Computed values

With r²SCAN, we obtain for HTeU (P4/nmm) a maximum local moment m_max of 2.33 μ_B, a μ_0M_s of 0.56 T, a magnitude of the spin polarization at the Fermi level of 93 % and an energy change from FM to the most stable non-FM ordering of 5 meV per magnetic atom.
With r²SCAN, we obtain for Na4O6Ti3 (R-3m) (remark: the magnetic order is undecided) a maximum local moment m_max of 0.68 μ_B, a μ_0M_s of 0.07 T, a magnitude of the spin polarization at the Fermi level of 30 % and an energy change from FM to the most stable non-FM ordering of -1 meV per magnetic atom.
With PBE, we obtain for Fe3Mn3Si2 (Im-3m) a maximum local moment m_max of 1.94 μ_B, a μ_0M_s of 1.46 T, a magnitude of the spin polarization at the Fermi level of 26 % and an energy change from FM to the most stable non-FM ordering of 81 meV per magnetic atom.
With r²SCAN, we obtain for MnMo2Ru4Sn (P4/mmm) a maximum local moment m_max of 3.93 μ_B, a μ_0M_s of 0.50 T, a magnitude of the spin polarization at the Fermi level of 13 % and an energy change from FM to the most stable non-FM ordering of 29.3 meV per magnetic atom.
Calculations on CrKSe2 (I-42d) with r²SCAN yield a maximum local moment m_max of 2.95 μ_B, a μ_0M_s of 0.31 T, a magnitude of the spin polarization at the Fermi level of 100 % and an energy change from FM to the most stable non-FM ordering of 70 meV per magnetic atom. Measurements on CrKSe2 (R-3m) find a saturation moment per atom of 0.6825 μB (in a saturating field, 2 K, vibrating-sample magnetometry).
Calculations on AgCo2F6 (C2/m) with r²SCAN+U yield a maximum local moment m_max of 2.69 μ_B, a μ_0M_s of 0.00 T and an energy change from FM to the most stable non-FM ordering of -5 meV per magnetic atom.
With r²SCAN, we obtain for NbSi2N4 (R3m) a maximum local moment m_max of 0.37 μ_B, a μ_0M_s of 0.00 T and an energy change from FM to the most stable non-FM ordering of -5 meV per magnetic atom.
Calculations on LiFeSiO4 (Pc) with PBE yield a maximum local moment m_max of 3.58 μ_B, a μ_0M_s of 0.00 T and an energy change from FM to the most stable non-FM ordering of -23 meV per magnetic atom.
Calculations on CaCo3Ni2 (P6/mmm) with r²SCAN yield a maximum local moment m_max of 1.93 μ_B, a μ_0M_s of 0.88 T, a magnitude of the spin polarization at the Fermi level of 68 % and an energy change from FM to the most stable non-FM ordering of 62 meV per magnetic atom.
With r²SCAN+U, we obtain for CoF3 (I4/mmm) a maximum local moment m_max of 3.13 μ_B, a μ_0M_s of 0.00 T and an energy change from FM to the most stable non-FM ordering of -164 meV per magnetic atom. Experiment gives CoF3 (R-3c) an ordered moment of 4.4 μB (for Co, 4.2 K).
With PBE+U, we obtain for FeVMoO7 (P-1) a maximum local moment m_max of 3.92 μ_B, a μ_0M_s of 0.00 T and an energy change from FM to the most stable non-FM ordering of -12 meV per magnetic atom. Measurements on it find an ordered moment of 4 μB (for Fe, at 4 K, by neutron diffraction).
With r²SCAN, we obtain for N3OU5 (P2_1/m) (remark: the magnetic order is undecided) a maximum local moment m_max of 1.82 μ_B, a μ_0M_s of 0.00 T, a magnitude of the spin polarization at the Fermi level of 0.0 % and an energy change from FM to the most stable non-FM ordering of -8 meV per magnetic atom.